1. AgTl2AsTe2 in I-4m2: HSE06 calculated band gap 0.0 eV
2. Li2Au2SnPbO4 in #5: PBEsol mean distance from the Li site to its 2 nearest neighbours 1.873 Å
3. InGa3NP2As in Pmm2: r2SCAN calculated band gap 0.2 eV
4. Ga3AlN4 in #160, uniaxial strain ∥ [11-20]: -0.8%: PET-OMat-S (machine-learned potential) volume 11 Å³/atom
5. CuAlSTe in #9: r2SCAN volume 22 Å³/atom
6. Li2SrTe2 in #164: WC formation energy -1.4 eV/atom
7. InAl2PAs2 in #44: PBEsol volume 24 Å³/atom
8. TiMoSe2Te2 in #187: r²SCAN+rVV10 bulk modulus 37 GPa
9. HfGeS in P4/nmm: PBEsol resistivity times mean free path, ρλ (along c) 104.8 10⁻¹⁶ Ω m²
10. MoNi2Ga in P4/mmm: PBEsol resistivity times mean free path, ρλ (in the basal plane) 6.295 10⁻¹⁶ Ω m², resistivity times mean free path, ρλ (along c) 9.683 10⁻¹⁶ Ω m², Poisson's ratio (Hill average) 0.318, longitudinal speed of sound in a polycrystal 5.940 km/s, transverse speed of sound in a polycrystal 3.071 km/s, elastic Debye temperature 444.0 K
11. LiInTe2 in #164: HSE06 formation energy -0.6 eV/atom
12. Ti2MoAl5 in #47: PET-OMAD-S (machine-learned potential) formation energy -0.4 eV/atom
13. Pt3Ni2Au in #123: r2SCAN (remark: doubtful; without LO-TO splitting) highest zone-center phonon 242 cm-1
14. SnSi3 in Pmmn, -3% uniaxial strain along [010]: r2SCAN volume 23 Å³/atom
15. BaAg2 in #191: HSEsol volume 29 Å³/atom [observed: BaAg2 (Imma): volume = 28.16 Å³/atom (diffraction)]
16. IrPTe in P213: SOGGA11 elastic constant C44 91.36 GPa, Poisson's ratio (Hill average) 0.252, longitudinal speed of sound in a polycrystal 5.603 km/s, transverse speed of sound in a polycrystal 3.227 km/s, elastic Debye temperature 404.5 K
17. ZnS in P3m1: r2SCAN volume 20 Å³/atom [observed: ZnS (P63mc): volume = 19.81 Å³/atom (diffraction)]
18. Sc3InY2N6 in #156: PBEsol formation energy -1.6 eV/atom
19. Cu3As in #221: WC volume 23 Å³/atom [observed: Cu3As (P-3c1): volume = 13.48 Å³/atom (diffraction)]
20. W4Ru3 in R3m: MACE-MPA-0 (machine-learned potential) lowest optical phonon at the zone centre (negative if imaginary) 74.11 cm⁻¹
21. Co3Zn in #123: PBEsol magnetic moment 1.1 μB/atom
22. Ca2SeH2 in #139: LDA (remark: without LO-TO splitting) highest zone-center phonon 1046 cm-1
23. Ru3WO8 in #71: PET-OMAD-S (machine-learned potential) (remark: doubtful: the cell and its end members may not have kept one structure) energy of mixing from RuO2 and WO2 in the P42/mnm structure -53.12 meV/atom
24. SrCaCl4 in Cmmm: r2SCAN formation energy -2.8 eV/atom
25. TaPt2Ni in #119: r2SCAN density of states within about 0.2 eV of the Fermi level 0.357 states/eV per atom, mean Fermi velocity 5.071 10⁵ m/s, Drude plasma energy (mean over directions) 4.402 eV, Drude plasma energy (in the basal plane) 4.297 eV, Drude plasma energy (along c) 4.604 eV, resistivity times mean free path, ρλ (mean over directions) 15.52 10⁻¹⁶ Ω m²
26. K2NaNbO4 in #82: PBEsol density 2.826 g/cm³, mean distance to the nearest neighbour 2.113 Å, lattice constant a 5.729 Å, lattice constant c 9.240 Å, mean distance from the Nb site to its 4 nearest neighbours 1.856 Å
27. MgZn2O3 in #119, at 2 GPa: PBEsol lowest optical phonon at the zone centre (negative if imaginary) 112.8 cm⁻¹, mean lattice thermal conductivity at 300 K 31.72 W/(m K), lattice thermal conductivity across the c axis at 300 K 35.15 W/(m K), mean lattice thermal conductivity at 300 K with a single isotope of each element 34.32 W/(m K)
28. GaAl3SbAs3 in #160, uniaxial strain ∥ [1-100]: -2.4%: PBEsol volume 24 Å³/atom
29. In3AsS3 in #8, ε = +4.5% along [001], all other strain components zero: r2SCAN energy relative to the unstrained cell 10.12 meV/atom, uniaxial stress, positive in tension 2.491 GPa
30. Sn3Ge8C in #156: LDA formation energy 0.4 eV/atom
31. ZrV2C in #63, keeping the NbV2C lattice: r2SCAN electron-phonon coupling constant λ 0.370, electrons' mean free path at 300 K 4.969 nm
32. CsRbO2 in #44: MACE-MPA-0 (machine-learned potential) formation energy -1.1 eV/atom